First-principles data

Calculations on Cu2ZnPbSe4 [I-4] (under an applied pressure of 2 GPa) with DFT-HSE06 yield a volume of 23.3 Å³/atom.
Calculations on LiTl4F5 [I4/m] with r2SCAN+rVV10 yield a volume of 17.4 Å³/atom.
Calculations on GeCO2Cl [C2/m] with r2SCAN+rVV10 yield a volume of 16.5 Å³/atom.
Calculations on Zr4Sc2C3 [C2/m] with DFT-HSE06 yield a volume of 17.2 Å³/atom.
With DFT-PBEsol, we obtain for HgBe3S2Se2 [Pmm2] (-1.6% isotropic strain within the (001) plane) a volume of 17.6 Å³/atom.
With WC, we obtain for BeZnS2 [P3m1] (-1% strain applied along the [1-100] axis) a volume of 16.6 Å³/atom.
With HISS, we obtain for Al5P2As2Sb [R3m] a volume of 22.8 Å³/atom.
Calculations on tetragonal TmAgTe2 with DFT-r2SCAN yield a volume of 29.6 Å³/atom.
Calculations on ZnGeO3 [R32] with r2SCAN+rVV10 yield a volume of 9.7 Å³/atom.
Calculations on La2Ag2O5 [C2/m] (-4.5% isotropic strain within the (100) plane) with DFT-HSE06 yield a volume of 14.5 Å³/atom.
With DFT-PBEsol, we obtain for In5AlN6 [Pmm2] a volume of 14.5 Å³/atom.
Calculations on Ta4AlSi [I422] with DFT-r2SCAN yield a volume of 16.5 Å³/atom.
In experiments on unstrained GaPO4 (P3121), the volume is 12.60 Å³/atom (173 K, diffraction). Calculations on GaPO4 (gallium(III) phosphate) [I-4] (+1.5% strain applied along the [110] axis) with DFT-HSE06 yield a volume of 15.6 Å³/atom.
With DFT-PBEsol, we obtain for ordered CdSe0.5Te0.5 [P3m1] a volume of 31.1 Å³/atom.
With GFN1-xTB (tight binding), we obtain for InAlPAs [P3m1] (under an applied pressure of 2 GPa) a volume of 23.1 Å³/atom.
Calculations on In2SeBrCl3 [Fmm2] with SCAN+rVV10 yield a volume of 30.6 Å³/atom.
With HISS, we obtain for Ge2Pb5C [Pmm2] (remark: doubtful: it relaxed to a cell whose proportions differ from the given one's by over 8%) a volume of 27.2 Å³/atom.
Calculations on CaMgRh2Ge2 [P-3m1] with r2SCAN+SOC yield a volume of 18.2 Å³/atom.
With r2SCAN+D3(BJ), we obtain for AgCuSc2S4 [I-42m] a volume of 22.0 Å³/atom.
With SevenNet-l3i5 (machine-learned potential), we obtain for La2PtO2 [I4/mmm] a volume of 20.1 Å³/atom.
With DFT (LDA), we obtain for BaSrIr2Ge6 [Amm2] a volume of 19.9 Å³/atom.
Calculations on YPtAuAg [F222] with DFT-r2SCAN yield a volume of 18.7 Å³/atom.
Calculations on HgInAlTe4 [I-4] with DFT-r2SCAN yield a volume of 34.9 Å³/atom.
With r2SCAN+rVV10, we obtain for ordered WS1.25Se0.75 [Pm] a volume of 19.7 Å³/atom.